Computed values

InAu$_{2}$Ag$_{2}$Y (Imm2, No. 44) was studied in DFT (PBE) (remark: doubtful: it includes the strain energy of another functional's geometry), where its ΔH$_{mix}$ relative to YAg$_{4}$In (F$\bar{4}$3m) and YAu$_{4}$In (F$\bar{4}$3m) equals -29.16 meV/atom. Within PBE+D3(BJ), a neutral sulfur vacancy defect (Vac$_\text{S}$) (site 3 of 5) in Mo$_{3}$WS$_{5}$Se$_{3}$ (Pm, No. 6) (24-atom simulation cell, with respect to the elemental phases) is found to have an E$_{form}$ of 3.42 eV. A sheet of Sb4Se3S3 was studied in DFT-LDA, where its harmonic mean of the directional hole effective masses equals 0.534 m0. Within DFT (PBE), a (100)-oriented surface of Al$_{3}$NAs$_{2}$ (I$\bar{4}$m2, No. 119) (9.4 Å thick layer) is found to have a calculated E$_{g}$ (direct) of 0.456 eV. A (001)-oriented surface of osbornite (TiN) (10.5 Å thick layer) was studied in WC (remark: doubtful: it includes the strain energy of another functional's geometry), where its surface energy σ equals 1.61 J/m2. Within DFT (PBEsol), Sn$_{3}$Li$_{4}$GeN$_{4}$O$_{4}$ (P1, No. 1) is found to have a CBM effective mass of 0.31 m0. CuCo$_{2}$ (P$\bar{3}$m1, No. 164) was studied in DFT (PBE), where its magnetic moment equals 1.07 μ_B/atom. Within DFT-LDA, a (010)-oriented surface of brookite TiO$_{2}$ (Pbca, No. 61) (4.6 Å thick layer) (remark: doubtful: it includes the strain energy of another functional's geometry) is found to have a surface energy σ of 1.02 J/m2. When TiO2 (brookite, Pbca) is measured, the mean surface energy is 1 J/m² (calorimetry). Within DFT (PBE), TiPN$_{3}$ (Amm2, No. 38) is found to have a lattice parameter along the a axis of 2.837 Å, a unit-cell edge length b of 5.342 Å and a c of 8.582 Å. A manganese atom occupying a titanium lattice site (Mn$_\text{Ti}$) (site 1 of 3) in Ti$_{3}$WSi$_{4}$ (Pmm2, No. 25) (1 of 12 replaced) was studied in DFT-LDA (remark: doubtful: it includes the strain energy of another functional's geometry), where its ΔE$_{sub}$ equals 0.59 eV. A 2D slab of PtSnS$_{2}$Se$_{2}$ (Pm, No. 6) (1L) was studied in PBE+D3(BJ), where its cleavage energy equals 0.46 J/m2. A neutral copper vacancy defect (Vac$_\text{Cu}$) (4-fold site) in AlIn$_{2}$Cu$_{3}$O$_{6}$ (C2/m, No. 12) (supercell size: 36 atoms) was studied in DFT-LDA (remark: doubtful), where its total spin moment m$_{s}$ of the cell equals 0.000 Bohr magnetons and its largest local spin magnetic moment μ$_{spin}$ equals 0.000 Bohr magnetons. Within r2SCAN meta-GGA, an aluminum atom occupying a silicon lattice site (Al$_\text{Si}$) (site 3 of 8) in Pd$_{2}$Zr$_{3}$Hf$_{3}$Si$_{8}$ (Pm, No. 6) (12.5% Al doping) (remark: doubtful: the result may have an error that comes from the set-up or the analysis) is found to have a mean dopant–neighbour distance over the 9 closest atoms of 2.773 Å. A (010)-oriented surface of Sn$_{8}$AuPd (C222, No. 21) (11.8 Å thick layer) was studied in DFT (PBE) (remark: doubtful), where its mean density of states in a window of roughly ±0.2 eV centred on E$_{F}$ equals 0.469 states/eV per atom. Within rVV10, Pt4Te5S3 (P3m1) is found to have a cell volume per atom of 23.7 Å3/atom. Within DFT (PBEsol), Cd8Zn4Se5S3Te4 (P1) is found to have a cell volume per atom of 27.0 Å3/atom. A neutral indium vacancy defect (Vac$_\text{In}$) in AlInN$_{2}$ (Pmc2$_{1}$, No. 26) (supercell size: 32 atoms) was studied in DFT (PBE), where its total spin moment m$_{s}$ of the cell equals 3 Bohr magnetons and its largest local spin magnetic moment μ$_{spin}$ equals 0.467 Bohr magnetons. CuTiSb (P6$_{3}$/mmc, No. 194) was studied in DFT (PBEsol), where its mean density of states in a window of roughly ±0.2 eV centred on E$_{F}$ equals 1.157 states/eV per atom. Within MACE-MPA-0 (machine-learned potential), the (001) surface of Hf2TiN3 (Immm) (14.0 Å film) is found to have a surface energy σ of 2.46 J/m2. BiSrS$_{2}$F (P4/nmm, No. 129) was studied in rev-vdW-DF2, where its cell volume per atom equals 22.8 Å3/atom. In the lab, it shows a volume of 22.98 Å³/atom (300 K, diffraction). Within r2SCAN meta-GGA, a neutral carbon vacancy defect (Vac$_\text{C}$) (site 5 of 6) in MoSi$_{2}$C$_{3}$ (P3m1, No. 156) (48-atom simulation cell, with respect to the elemental phases) is found to have an E$_{form}$ of 0.41 eV. Within DFT-LDA, AlNi$_{4}$CoSi$_{4}$ (Cmmm, No. 65) is found to have a calculated energy band gap of 0.00 eV. Within rSCAN, a 2D slab of NbS$_{2}$ (P$\bar{3}$m1, No. 164) (3L) is found to have a vacuum work function of 5.57 eV. Within DFT (PBEsol), a (10$\bar{1}$0)-oriented surface of Mn$_{2}$P (P$\bar{6}$2m, No. 189) (10.4 Å thick layer) is found to have a mean density of states in a window of roughly ±0.2 eV centred on E$_{F}$ of 0.883 states/eV per atom, a spin polarization ratio near the Fermi energy of 12.91 % and a largest local spin magnetic moment μ$_{spin}$ of 2.497 Bohr magnetons.